Calculated properties

r²SCAN run on Cu2HgGeSeS3 (Cm) finished: volume per atom = 21 Å³ per atom
r²SCAN run on GdZnAsO (P4/nmm) finished: volume per atom = 18 Å³ per atom
r²SCAN run on CuInCr4S8 (F-43m) finished: volume per atom = 18 Å³ per atom
r²SCAN run on Pb2WO5 (C2/m) finished: volume per atom = 18 Å³ per atom
r²SCAN+U run on Ba2Fe2Ti4O13 (C2/m) finished: volume per atom = 13 Å³ per atom
r²SCAN+U run on Y2FeSbO7 (Imma) finished: volume per atom = 12 Å³ per atom
r²SCAN run on KInP2S7 (C2) finished: volume per atom = 26 Å³ per atom; vs measured: volume 24.74 Å³/atom (diffraction)
r²SCAN run on GaAlO3 (Pna2_1) finished: volume per atom = 10 Å³ per atom
r²SCAN+U run on Ba2CoPtO6 (P-3m1) finished: volume per atom = 14 Å³ per atom
r²SCAN+U run on NiSn(PO4)2 (P2_1/m) finished: volume per atom = 12 Å³ per atom
r²SCAN run on MgZn3S4 (Pm) finished: volume per atom = 20 Å³ per atom
r²SCAN+rVV10 run on MgCdSeS (P3m1) finished: volume per atom = 25 Å³ per atom
r²SCAN+U run on FeGeO3 clinopyroxene (C2/c) finished: volume per atom = 11 Å³ per atom; vs measured: volume 11.41 Å³/atom (diffraction)
r²SCAN run on BaCu2F8 (C2) finished: volume per atom = 15 Å³ per atom
r²SCAN run on HgRhF6 (R-3) finished: volume per atom = 14 Å³ per atom
r²SCAN+U run on AgFe(CO3)2 (R-3) finished: volume per atom = 11 Å³ per atom
r²SCAN run on La2NCl3 (Ibam) finished: volume per atom = 25 Å³ per atom
r²SCAN run on La4N2S3 (Pnnm) finished: volume per atom = 24 Å³ per atom
r²SCAN run on Ag5AuF4 (Cm) finished: volume per atom = 16 Å³ per atom
r²SCAN run on magnesium hydrogen selenite (Mg(HSeO3)2) (P2_1/c) finished: volume per atom = 12 Å³ per atom
r²SCAN run on mercury(II) hydroxide fluoride (Hg(OH)F) (P2_12_12_1) finished: volume per atom = 13 Å³ per atom; vs measured: volume 12.59 Å³/atom (diffraction)
r²SCAN run on zirconium tin carbide MAX phase finished: volume per atom = 18 Å³ per atom
r²SCAN run on alpha-stannous fluoride finished: volume per atom = 18 Å³ per atom; vs measured: volume 17.76 Å³/atom (diffraction)
r²SCAN run on cementite-type Cr3C finished: volume per atom = 10 Å³ per atom